[MACE-MPA-0 (machine-learned potential)] Hg3PbSe2Te2 (Cm): volume = 36.7 Å³/atom
[DFT (PBEsol)] MgSc (R-3m): volume = 23.3 Å³/atom
[r2SCAN meta-GGA] SBT (SrBi2Ta2O9) (I4/mmm): volume = 13.5 Å³/atom; vs observed: volume 13.85 Å³/atom (diffraction)
[DFT (PBE)] PZT 50/50 (Pb2ZrTiO6) (Fm-3m): volume = 13.5 Å³/atom